First-principles data

Compound, Symmetry, Case, Method, Remark, Result, experimental value
Pd3In2, I4/mmm, on the lattice of Pd3Al2, optB88-vdW, -, average DOS within approximately ±0.2 eV of the Fermi level 0.315 states/eV per atom, -
AuAg2, C2/m, -, DFT-LDA, -, average DOS within approximately ±0.2 eV of the Fermi level 0.264 states/eV per atom, -
TaNbMo8, Cmmm, +1% biaxial strain in the (001) plane, BEEF-vdW, doubtful, average DOS within approximately ±0.2 eV of the Fermi level 0.515 states/eV per atom, -
NbF4, I4/mmm, -, vdW-DF2, -, average DOS within approximately ±0.2 eV of the Fermi level 0.596 states/eV per atom, -
MgScPtAu, F-43m, on the lattice of MgScPtCu, HISS, -, average DOS within approximately ±0.2 eV of the Fermi level 0.356 states/eV per atom; Fermi velocity averaged over the Fermi surface 10.76 10⁵ m/s, -
FePtNi, I4mm, -, mBEEF, -, average DOS within approximately ±0.2 eV of the Fermi level 0.621 states/eV per atom; Fermi velocity averaged over the Fermi surface 5.080 10⁵ m/s; spin polarization near E_F -47.76 %; maximum spin magnetic moment on a single atom 3.117 μB, -
NbSi, Cmcm, -, DFT (PBEsol), -, "average DOS within approximately ±0.2 eV of the Fermi level 0.554 states/eV per atom; Fermi velocity averaged over the Fermi surface 5.084 10⁵ m/s; free-carrier plasma energy averaged over all directions 5.433 eV; product of resistivity and electron mean free path, averaged over directions 9.718 10⁻¹⁶ Ω m²", -
hcp K, P63/mmc, -, DFT-LDA, -, average DOS within approximately ±0.2 eV of the Fermi level 0.727 states/eV per atom; Fermi velocity averaged over the Fermi surface 7.785 10⁵ m/s, -
WHfNbO6, P1, on the lattice of WHfTiO6, DFT-LDA, -, average DOS within approximately ±0.2 eV of the Fermi level 0.540 states/eV per atom, -
MgLa2Y, P4mm, -0.8% biaxial strain in the (001) plane, SOGGA, -, "average DOS within approximately ±0.2 eV of the Fermi level 1.226 states/eV per atom; Fermi velocity averaged over the Fermi surface 2.879 10⁵ m/s; strain energy 0.278 meV atom⁻¹; average in-plane normal stress (+ tensile, − compressive) -0.217 GPa", -
In2Se, P-3m1, -, r2SCAN meta-GGA, -, average DOS within approximately ±0.2 eV of the Fermi level 0.283 states/eV per atom; Fermi velocity averaged over the Fermi surface 8.201 10⁵ m/s, -
Ge2SiC, Pmm2, -, sX-LDA, -, average DOS within approximately ±0.2 eV of the Fermi level 0.194 states/eV per atom; Fermi velocity averaged over the Fermi surface 10.46 10⁵ m/s, -
HgCd3S2Se2, R3m, -, WC, -, average DOS within approximately ±0.2 eV of the Fermi level 0.291 states/eV per atom, -
NiAl3, C2/m, -1% uniaxial strain along [100], DFT-LDA, -, average DOS within approximately ±0.2 eV of the Fermi level 0.468 states/eV per atom; Fermi velocity averaged over the Fermi surface 6.594 10⁵ m/s, -
HfIr2B2, I4/mmm, on the lattice of HfCo2B2, r2SCAN meta-GGA, -, average DOS within approximately ±0.2 eV of the Fermi level 0.351 states/eV per atom, -
CuC2N2S2, C2/m, -, PBEsol+SOC, -, average DOS within approximately ±0.2 eV of the Fermi level 0.396 states/eV per atom; maximum spin magnetic moment on a single atom 0.436 μB; largest single-atom μ_orb (magnitude) 0.060 μB, "CuC2N2S2 (triclinic chain structure, P-1): ordered moment = 0.3 μB (for Cu, 1.4 K, powder neutron diffraction)"
ZrTi2B2, I4/mmm, -, rev-vdW-DF2, -, average DOS within approximately ±0.2 eV of the Fermi level 0.804 states/eV per atom, -
TaRhRuCu, F-43m, -, AM05, -, average DOS within approximately ±0.2 eV of the Fermi level 1.087 states/eV per atom; Fermi velocity averaged over the Fermi surface 2.690 10⁵ m/s, -
W, Pm-3n, +2.4% biaxial strain in the (110) plane, HSE06 hybrid DFT, -, "average DOS within approximately ±0.2 eV of the Fermi level 0.254 states/eV per atom; strain energy 29.45 meV atom⁻¹; average in-plane normal stress (+ tensile, − compressive) 12.02 GPa", -
MnLi5, Cmmm, -, HSEsol, not the ground state; doubtful: it relaxed to a cell whose proportions differ from the given one's by over 8%, average DOS within approximately ±0.2 eV of the Fermi level 0.406 states/eV per atom; spin polarization near E_F -13.62 %; maximum spin magnetic moment on a single atom 4.824 μB, -
MgYPt4, F-43m, -, WC, -, average DOS within approximately ±0.2 eV of the Fermi level 0.435 states/eV per atom, -
AuLi4, I4/mmm, on the lattice of AuMg4, r2SCAN+SOC, -, average DOS within approximately ±0.2 eV of the Fermi level 0.350 states/eV per atom, -
Y2Hf2GeSi, P4mm, on the lattice of Y2Ti2GeSi, HSE06 hybrid DFT, -, average DOS within approximately ±0.2 eV of the Fermi level 0.586 states/eV per atom, -
CaYIr4, F-43m, +2% biaxial strain in the (001) plane, OFR2, -, "average DOS within approximately ±0.2 eV of the Fermi level 0.888 states/eV per atom; strain energy 10.65 meV atom⁻¹; average in-plane normal stress (+ tensile, − compressive) 4.929 GPa", -